{"formula": "Zr2S", "sg": "Pnnm", "xc": "r2SCAN+rVV10", "formation energy [eV per atom]": -1.29}
{"formula": "Cd2Hg2LaCs", "sg": "P-6m2", "xc": "r2SCAN", "formation energy [eV per atom]": -0.35}
{"formula": "Mg2YSbO6", "sg": "R3", "xc": "r2SCAN", "formation energy [eV per atom]": -2.74}
{"formula": "BeP8", "sg": "P-31m", "xc": "r2SCAN", "formation energy [eV per atom]": 0.20}
{"formula": "KZnAlN2", "sg": "P3m1", "xc": "r2SCAN", "formation energy [eV per atom]": -0.60}
{"formula": "FeOCl-type TiNI", "xc": "optB86b-vdW", "formation energy [eV per atom]": -1.28}
{"formula": "ThLi2N2", "sg": "P-3", "xc": "r2SCAN", "formation energy [eV per atom]": -1.21}
{"formula": "NbTiC", "sg": "Cmmm", "xc": "r2SCAN", "formation energy [eV per atom]": -0.65}
{"formula": "LiSbS2", "sg": "Pna21", "xc": "r2SCAN+rVV10", "formation energy [eV per atom]": -0.78}
{"formula": "Hg2Mg7Ba", "sg": "P4/mmm", "xc": "PBEsol", "formation energy [eV per atom]": -0.18}
{"formula": "GeSi2O6", "sg": "P21/c", "xc": "r2SCAN", "formation energy [eV per atom]": -2.59}
{"formula": "Pd5Sr", "sg": "P6/mmm", "xc": "r2SCAN", "formation energy [eV per atom]": -0.38}
{"formula": "AlHoLaLi", "sg": "F-43m", "xc": "r2SCAN", "formation energy [eV per atom]": -0.22}
{"formula": "BaTeO3", "sg": "R3m", "xc": "r2SCAN", "formation energy [eV per atom]": -1.99}
{"formula": "In2Au2Li3Na", "sg": "P-4m2", "xc": "PBEsol", "formation energy [eV per atom]": -0.40}
{"formula": "K2YScSe4", "sg": "P2/m", "xc": "r2SCAN+rVV10", "formation energy [eV per atom]": -1.97}
{"formula": "Na3ScB2O6", "sg": "P312", "xc": "r2SCAN", "formation energy [eV per atom]": -2.59}
{"formula": "Pt3Mg", "sg": "Pm-3m", "lab value": "formation enthalpy = -178 kJ/mol (at 298 K, by solution calorimetry)", "xc": "PBE", "formation energy [eV per atom]": -0.58}
{"formula": "NaBCl4", "sg": "I-42m", "xc": "r2SCAN", "formation energy [eV per atom]": -1.44}
{"formula": "Ag2Ra", "sg": "Fd-3m", "xc": "r2SCAN", "formation energy [eV per atom]": -0.06}
{"formula": "Hg2CsF3", "sg": "P-6m2", "xc": "r2SCAN+rVV10", "formation energy [eV per atom]": -1.65}
{"formula": "Pt2YCa", "sg": "Fm-3m", "xc": "r2SCAN", "formation energy [eV per atom]": -1.13}
{"formula": "LiSGaF (GaSrLiF6)", "xc": "r2SCAN+rVV10", "formation energy [eV per atom]": -3.48}
{"formula": "WSb2O6", "sg": "Pc", "xc": "r2SCAN+rVV10", "formation energy [eV per atom]": -1.87}
{"formula": "MnTe", "sg": "P63/mmc", "lab value": "MnTe (NiAs type, P63/mmc): formation enthalpy = -111.3 kJ/mol, or -0.5768 eV/atom", "xc": "r2SCAN+rVV10", "formation energy [eV per atom]": -0.53}
{"formula": "Ca3N2", "sg": "Pbcn", "lab value": "Ca3N2 (Ia-3): formation enthalpy = -103.2 kcal/mol", "xc": "r2SCAN", "formation energy [eV per atom]": -0.92}
{"formula": "ScSCl", "sg": "Pmmn", "xc": "r2SCAN+rVV10", "formation energy [eV per atom]": -2.35}
{"formula": "PtAcSb", "sg": "F-43m", "xc": "r2SCAN", "formation energy [eV per atom]": -1.17}
{"formula": "RuOsGe3", "sg": "Pbcn", "xc": "r2SCAN+rVV10", "formation energy [eV per atom]": -0.21}
{"formula": "PdSeIBr", "sg": "P-1", "xc": "r2SCAN+rVV10", "formation energy [eV per atom]": -0.27}
{"formula": "BiPb2HgPd2", "sg": "Fmm2", "xc": "r2SCAN", "formation energy [eV per atom]": -0.18}
{"formula": "RuTiLiGe", "sg": "F-43m", "xc": "PBEsol", "formation energy [eV per atom]": -0.50}